DFT results

r²SCAN gives WOF$_{4}$ in No. 29 a volume of 16.7 Å3/atom. As measured, WOF4 (C2/m) has a volume of 14.86 Å³/atom (diffraction). DD-r²SCANH with spin-orbit coupling predicts that Sr$_{2}$MgP$_{2}$ in No. 36 has a smallest vertical gap relative to the band gap E$_{g}$, both from DD-r2SCANH of 0.23 eV. r²SCAN+U predicts that CsMnFeF6 in Imma has a heat of formation of -2.90 eV atom⁻¹. r²SCAN+U predicts that CoCO$_{3}$ in No. 167 has a crystallographic density D$_{x}$ of 4.22 g/cm3 and a ΔE vs. competing phases of -152 meV atom⁻¹. Experiment gives it a density of 4.215 g/cm³ (cobalticalcite, 299 K, X-ray cell volume). HSE predicts that Rb$_{2}$InBr$_{5}$ in No. 63 has a calculated minimum direct band gap of 3.34 eV. a fit to the RPA's screening (on r²SCAN's bands) predicts that antifluorite Na$_{2}$O has a range-separation parameter of the model dielectric function of 1.17 Å⁻¹. HSE predicts that ordered K$_{0.5}$Na$_{0.5}$F in No. 141 has a calculated band gap E$_{g}$ of 8.04 eV. PET-MAD, in a cluster expansion on structures that the potential relaxed and DFT didn't gives Rh$_{3}$CuGa$_{2}$ in No. 164 (pair: Cu Ga) an order–disorder temperature T$_{OD}$ from a cluster expansion (CE) of ML-potential energies of 816 K, a complete disordering temperature (MLIP-based cluster expansion) of 882 K, an antisite fraction at 1000 K from an MLIP-based cluster expansion of 66.7 % and a chemical ordering energy from a cluster expansion fitted to a machine-learning potential of 34 meV atom⁻¹. r²SCAN+U+rVV10 gives rock-salt MnO a calculated minimum direct band gap of 2.69 eV. r²SCAN predicts that cubic CsMnF$_{3}$ has a net magnetization of 0.00 Bohr magnetons per atom. r²SCAN predicts that Ca$_{2}$Rh$_{5}$B$_{4}$ in No. 69 has a crystallographic density D$_{x}$ of 7.08 g/cm3, a ΔE vs. competing phases of 4 meV atom⁻¹, a cohesive energy per atom of 5.80 eV atom⁻¹ and an electronic density of states at the Fermi level N(E$_{F}$) of 0.38 per eV per atom. r²SCAN predicts that ThFe$_{2}$CAs in No. 63 has a volume of 15.3 Å3/atom. r²SCAN gives Rb$_{2}$NiVF$_{6}$ in No. 225 a calculated minimum direct band gap of 2.54 eV. r²SCAN+U+rVV10, quasi-harmonic to first order predicts that Fe(OH)$_{3}$ in No. 9 has an α$_{V}$/3 (300 K, r2SCAN+U) of 17.9 ppm/K and a Grüneisen γ (r²SCAN+U, 300 K) of 1.11. GGA-PBE gives pyrite-type NiAs$_{2}$ in No. 205 a heat of formation of -0.24 eV atom⁻¹. GGA-PBE predicts that CsFe$_{2}$F$_{6}$ in No. 227 has a crystallographic density D$_{x}$ of 3.96 g/cm3, a ΔE vs. competing phases of -53 meV atom⁻¹, a cohesive energy per atom of 4.29 eV atom⁻¹ and an electronic density of states at the Fermi level N(E$_{F}$) of 0.56 per eV per atom.